Simulation summary

formula & symmetry & functional & incompressibility [GPa] & experimental value \\
\hline
CaLuYO$_4$ & Pnma & r²SCAN & 111 & - \\
Ti5PbC4 & P63/mmc & r²SCAN & 187 & - \\
α-copper(II) orthovanadate & P$\bar{1}$ & r²SCAN+U+rVV10 & 89 & bulk modulus 52 GPa (high-pressure synchrotron X-ray diffraction) \\
chalcopyrite magnesium silicon phosphide & - & r²SCAN & 79 & - \\